First-principles data

Q: What does DFT-PBEsol give for Ca₂AsCl (P3m1)?
A: The mean atomic volume is 29.1 Å3/atom.

Q: What does PET-MAD-S 1.6+D3(BJ) (machine-learned potential) give for Lu2ScInN4 (I-4m2) (remark: without LO-TO splitting)?
A: The highest phonon wavenumber at q = 0 (without LO–TO splitting) is 507 cm-1.

Task: estimate the DFT-PBE result for polar orthorhombic hafnia (Pca2₁) (ε_biax = -1.5% in the (001) plane).
Answer: lattice constant a 5.189 angstrom, lattice parameter b 4.972 angstrom, lattice constant c 5.126 angstrom, ρ_calc 10.57 g cm⁻³, average nearest-neighbor distance ⟨d_NN⟩ 2.057 angstrom and minimum first-shell distance around O 2.026 angstrom
Measurements on unstrained HfO2 (phase not stated) find a density of 10.108 g/cm³ (X-ray diffraction).

Task: estimate the PET-OMAD-S (machine-learned potential) result for TaNbRu6 (P4/mmm).
Answer: compression modulus 280 GPa

Q: What does MEAM (force field) give for L12 Cu₃Pd (Pm-3m) (Pm-3m starting model)?
A: The mean atomic volume is 12.0 Å3/atom.
Measurements on it find a volume of 12.56 Å³/atom (diffraction).

Q: What does DFT-r2SCAN give for a sheet of Hf₂TeSeS₂?
A: The m_e* is 0.41 m₀.

Task: estimate the AM05 result for RuCo (P2/m).
Answer: net magnetization 0.10 μ_B/atom

Task: estimate the r²SCAN+SOC result for AgPdNa₂F₆ (Fm-3m) (remark: doubtful: it includes the strain energy of another functional's geometry).
Answer: enthalpy of formation -1.89 eV per atom

Task: estimate the DFT (LDA) result for α-molybdenum diboride (same cell size and shape as TaB₂).
Answer: mean density of states in a window of roughly ±0.2 eV centred on E_F 0.505 states/eV per atom and mean magnitude of the group velocity on the Fermi surface 6.370 10⁵ m/s

Q: What does DFT-PBEsol give for MoCrC2 (P-3m1)?
A: The mean atomic volume is 9.2 Å3/atom.

Q: What does HSEsol give for HfTiPb₂O₆ (P4/mmm) (at p = 8 GPa)?
A: The computed minimum direct energy gap is 2.773 eV.

Task: estimate the DFT-PBE result for fluorite-type CuAl₂ (at p = 10 GPa).
Answer: mean density of states in a window of roughly ±0.2 eV centred on E_F 0.274 states/eV per atom and mean magnitude of the group velocity on the Fermi surface 11.53 10⁵ m/s